DFT results

## Cu3InAl2 intermetallic (space group P4/mmm, no. 123)
r2SCAN meta-GGA results
volume: 14 Å³/atom

## α-Bi2Se3, +1.2% axial strain in the [11-20] direction
optB88-vdW results
volume: 30 Å³/atom
measured: unstrained Bi2Se3 (R-3m): volume = 28.38 Å³/atom (diffraction)